formula; symmetry; case; method; remark; result; experiment
Al3Co2Rh; P-3m1, No. 164; -; revTPSS; doubtful; DOS near EF (about ±0.4 eV) 0.366 states/eV per atom; -
InRb; Fd-3m, No. 227; -; LDA (VWN); doubtful; DOS near EF (about ±0.2 eV) 0.184 states/eV per atom; -
CN3Nb4; P4/mmm, No. 123; -; DFT (r2SCAN); -; min. optical phonon freq. at Γ (imag. as negative) -110.5 cm⁻¹; -
ordered InP0.75As0.25; P-4m2, No. 115; -; DFT-PBE; -; calculated band-gap energy 0.19 eV; -
ordered Ga0.5Al0.5N; R3m, No. 160; -; PBE+D3(BJ); -; electron band mass 0.22 m_e; -
K3OI; Pm-3m; at 2 GPa; PET-OMAD-S (machine-learned potential); -; atomic volume 26.8 A^3/atom; K3OI (Pm-3m) at ambient pressure: volume = 29.49 Å³/atom (diffraction)
Al2S4Zn; Fd-3m, No. 227; -; PBEsol+D3; -; electron band mass 0.41 m_e; -
Al4PAsSb2; I-42m; -; DFT-PBEsol; -; atomic volume 25.3 A^3/atom; -
Ru2Si2Y; I4/mmm, No. 139; keeping the LaRu2Si2 lattice; DFT-PBEsol; -; calculated band-gap energy 0.00 eV; -
BNO4; I-4; -; DFT-PBEsol; -; bulk modulus 122 GPa; -
hcp Hf; -; -; PET-OMat-S (machine-learned potential); -; atomic volume 22.4 A^3/atom; volume = 22.38 Å³/atom (diffraction)
fluorite-type Al2Au; -; -; DFT (r2SCAN); -; "EPC constant λ 0.348; electronic mean free path at T = 300 K 18.61 nm"; -
zinc-blende AlAs; -; external pressure of 1.5 GPa; GW (G₀W₀@PBE); -; calculated minimum direct energy gap 3.129 eV; AlAs (zincblende, F-43m) at ambient pressure: smallest direct gap = 2.95 eV (300 K)
α-cristobalite O2Si; -; -; DFT (LDA); -; heat of formation -3.14 eV/atom; formation enthalpy = -909.5 kJ/mol (α-cristobalite, 298 K)
CNTaTi; P4/mmm, No. 123; keeping the HfTaCN lattice; DFT-PBEsol; -; "average nearest-neighbor distance 2.229 Å; mean distance between the titanium site and the 6 closest atoms 2.235 Å"; -
ZrSiC2; R3m; +2.25% uniaxial strain along [0001], other dimensions held; PBEsol+SOC; -; electron band mass 0.49 m_e; -